DFT results

## Ba2Pt2In(010) surface in C2/c, 9.3 Å thick
HSE results
computed E_g: 0.0 eV

## Fe2Pd6Cu in Fmmm
HSE results
computed E_g: 0.0 eV

## Pd2NiAu in R-3m, (11-20) surface, 4.1 Å film
HSE results
computed E_g: 0.0 eV

## α-RuP4 in P21/c, (010) surface, 4.7 Å film
HSE results
computed E_g: 1.0 eV
observed: bulk RuP4 (r, CdP4 type, P21/c): band gap = 0.38 eV (powder, 300 to 500 K, thermal gap, twice the resistivity activation energy, resistivity vs temperature)

## MoRh3Zn2(101) surface in P4/mmm, 8.2 Å thick
LDA results
computed E_g: 0.0 eV

## AgBiOSe(101) surface in P4/nmm, 3.7 Å thick
r²SCAN results
computed E_g: 1.3 eV
observed: bulk AgBiOSe (P4/nmm): band gap = 0.96 eV (powder, optical characterization)

## KMg3ZnBi3 in R3m
GGA-PBEsol results
computed E_g: 0.0 eV

## LiLaAg2P2, thin (10-10)-oriented layer, with a thickness of about 15 Å, orientation given in the ordered crystal's own axes
HSE results
computed E_g: 0.5 eV